DFT results

Q: What does GGA-PBEsol give for CaMg₂Bi₂ (space group P3̄m1)?
A: The atomic volume is 29.5 Å³/atom.
As measured, CaMg2Bi2 (P-3m1) has a volume of 29.76 Å³/atom (diffraction).

Task: estimate the r2SCAN meta-GGA result for HfZr3C2Ge2 (space group Cmm2).
Answer: atomic volume 21.0 Å³/atom

Task: estimate the SevenNet-l3i5 (machine-learned potential) result for Sr2MnFeO6 (space group Fm-3m).
Answer: atomic volume 12.0 Å³/atom

Task: estimate the PET-OMat-S (machine-learned potential) result for ordered Ta₀.₅Nb₀.₅P (space group Pmm2) ([100] axis strained uniaxially by +1%).
Answer: atomic volume 16.1 Å³/atom

Task: estimate the GGA-PBE result for C54 titanium disilicide (external pressure of 5 GPa).
Answer: atomic volume 13.7 Å³/atom
In the lab, TiSi2 (Fddd) at ambient pressure shows a volume of 14.14 Å³/atom (diffraction).

Task: estimate the PET-OMAD-S+D3(BJ) (machine-learned potential) result for 2H-silver indium oxide.
Answer: atomic volume 14.4 Å³/atom
When AgInO2 (R-3m) is measured, the volume is 14.63 Å³/atom (diffraction).

Q: What does optB88-vdW give for defect chalcopyrite HgAl₂Te₄ (external pressure of 2 GPa)?
A: The atomic volume is 31.7 Å³/atom.

Q: What does EAM (force field) give for WMo3 (space group R-3m) (-1.2% uniaxial strain along [1-100])?
A: The atomic volume is 15.7 Å³/atom.